{"formula": "TaNb₄N₅", "sg": "Amm2", "case": "+1.5% biaxial strain in the (001) plane", "xc": "r2SCAN", "volume per atom [Å³/atom]": 11.1}
{"formula": "TiAl3-type NbGa₃", "xc": "r2SCAN", "volume per atom [Å³/atom]": 15.7, "measured": "volume 15.69 Å³/atom (diffraction)"}
{"formula": "HfTiSe₂Te₂", "sg": "P3m1", "xc": "PBE+D3(BJ)", "heat of formation [eV per atom]": -0.98}
{"formula": "phenacite-type Ge₃N₄", "case": "-0.75% uniaxial strain along [1-100]", "xc": "HSE06@PBE", "calculated bandgap energy [eV]": 3.67}
{"formula": "TaWMoNi", "sg": "F4̄3m", "xc": "PBE", "electronic density of states near the Fermi level (within about 0.2 eV) [states/eV per atom]": 1.128, "avg. Fermi velocity vF [10⁵ m/s]": 2.779}
{"formula": "Ba₂NbPbO₆", "sg": "Amm2", "xc": "r2SCAN", "volume per atom [Å³/atom]": 16.3}
{"formula": "GeSi₃O₈", "sg": "Immm", "case": "+2.25% shear strain between [010] and [100]", "xc": "PBEsol", "mean nearest-neighbour (NN) spacing [Å]": 1.776, "shortest center-to-vertex distance in the Si coordination polyhedron [Å]": 1.747, "d_max from Si to its first coordination shell [Å]": 1.867}
{"formula": "Sc₃GaN₄", "sg": "C2/m", "xc": "revPBE", "calculated bandgap energy [eV]": 0.62}
{"formula": "Mg8S7Se", "sg": "P3m1", "case": "+1% uniaxial strain along [0001]", "xc": "PBEsol", "electron effective mass [m_0]": 0.24}
{"formula": "ZrTi₆N₇", "sg": "C2/m", "case": "+1.5% biaxial strain in the (001) plane, other dimensions held", "xc": "GFN1-xTB (tight binding)", "strain energy per atom [meV per atom]": 8.071, "average of the two in-plane principal stresses (tension taken as positive) [GPa]": 7.408}
{"formula": "PbHgSe₂", "case": "sheet, -0.75% biaxial strain in its plane", "xc": "r2SCAN", "remark": "without LO-TO splitting", "highest Γ-point phonon frequency [cm⁻¹]": 167}
{"formula": "In₂GaP₃", "sg": "Imm2", "case": "+1.6% uniaxial strain along [010], other dimensions held", "xc": "PBEsol+D3", "directionally averaged hole effective mass (harmonic mean) [m_0]": 0.146, "strain energy per atom [meV per atom]": 2.347, "tension-positive uniaxial stress [GPa]": 2.070}
{"formula": "AlC", "sg": "P63/mmc", "xc": "r2SCAN", "lowest Γ-point phonon frequency excluding acoustic modes (imaginary reported as negative) [cm⁻¹]": 173.3}
{"formula": "BiSb", "sg": "F4̄3m", "xc": "AM05", "volume per atom [Å³/atom]": 44.8}
{"formula": "Gd₄Ti₃O₁₂", "sg": "R3̄", "xc": "PBE+U", "heat of formation [eV per atom]": -3.71}
{"formula": "CoNiAl₂", "sg": "P4/mmm", "xc": "MACE-MPA-0 (machine-learned potential)", "volume per atom [Å³/atom]": 11.8}